First-principles data

tetragonal W₂Si₃ [I4/mmm] by PET-OMAD-S (machine-learned potential) → cell volume per atom 14 Å3/atom
cubic Pt (platinum) [Fm3̄m], (001) in-plane biaxial strain of +2.4% by GFN1-xTB (tight binding) → cell volume per atom 17 Å3/atom [experiment: unstrained Pt (Fm-3m): volume = 15.08 Å³/atom (diffraction)]
rock-salt lead(II) selenide by GFN1-xTB (tight binding) → cell volume per atom 26 Å3/atom [experiment: volume = 28.67 Å³/atom (298 K, diffraction)]
bcc tantalum metal, (001) in-plane biaxial strain of +2% by PET-OMAD-S (machine-learned potential) → cell volume per atom 18 Å3/atom [experiment: unstrained Ta (Im-3m): volume = 18.06 Å³/atom (diffraction)]
O3-sodium cobalt oxide, external pressure of 5 GPa by DFT (PBE) → cell volume per atom 9 Å3/atom
orthorhombic ordered Si₀.₅Ge₀.₂₅Sn₀.₂₅ [Pmm2] by rev-vdW-DF2 → cell volume per atom 25 Å3/atom
cubic Pt₇Cu [Fm3̄m] by PET-OMAD-S (machine-learned potential) → cell volume per atom 15 Å3/atom [experiment: volume = 14.77 Å³/atom (diffraction)]
tetragonal InBN₂ [P4̄m2] by DFT-LDA → cell volume per atom 10 Å3/atom